First-principles data

* CH3O4PZn (R-3, #148): r2SCAN+rVV10 V/N 9.3 Å^3/atom; vs experimental value: volume 9.55 Å³/atom (296 K, diffraction)
* YCdCr2O8 (I-4m2, #119): r2SCAN+U V/N 13.1 Å^3/atom
* C6H2Cl4InN2S4 (Cmcm, #63): r2SCAN+rVV10 V/N 16.8 Å^3/atom; vs experimental value: volume 17.37 Å³/atom (298 K, diffraction)
* NbPd2Au6 (C2/m): r2SCAN V/N 16.9 Å^3/atom